First-principles data

At the r²SCAN level, α-Ta5Si3 in I4/mcm shows a V/N of 15.8 Å³/atom. Measurements on it find a volume of 15.76 Å³/atom (diffraction).
According to PET-OMat-S (machine-learned potential), WTeO6 in R-3 ((0001) plane strained biaxially by +3%) has a V/N of 13.5 Å³/atom.
At the GGA-PBEsol level, cubic CaRuO3 (constrained to the SrRuO3 lattice) (remark: doubtful) shows a largest local magnetic moment (spin contribution) of 1.198 μ_B.
At the r²SCAN level, LaLuCO in R3m (+1.5% strain applied along the [0001] axis) shows a strain energy per atom of 1.806 meV/atom and a σ_uniaxial (tensile > 0) of 2.622 GPa.
At the MACE-MPA-0 (machine-learned potential) level, CdHg4S5 in I-4m2 shows a bulk modulus B0 of 49 GPa.
According to GGA-PBEsol, Pb2ZrTiO6 in Pmm2 ((001) plane strained biaxially by -0.8%) has a strain energy per atom of 0.995 meV/atom and a mean in-plane stress σ∥ (positive = tensile) of -1.379 GPa.
At the PET-OMat-S (machine-learned potential) level, NaLiS2 in P3m1 (+1.5% biaxial strain in the (0001) plane, other dimensions held) shows a strain energy per atom of 2.060 meV/atom and a mean in-plane stress σ∥ (positive = tensile) of 1.060 GPa.
According to SevenNet-0 (machine-learned potential), SrZrRu6Si4 in P6/mmm (remark: without LO-TO splitting) has a highest Γ-point phonon frequency of 461 1/cm.